First-principles data

In experiments on WO2 (P21/c), the volume is 11.09 Å³/atom (diffraction).
Task: estimate the rev-vdW-DF2 result for rutile WO₂ (space group P4₂/mnm, No. 136).
Answer: volume per atom 11 Å^3/atom

Q: What does HLE17 give for YF₃ (space group Pmmn, No. 59)?
A: The m_e* is 4.22 mₑ.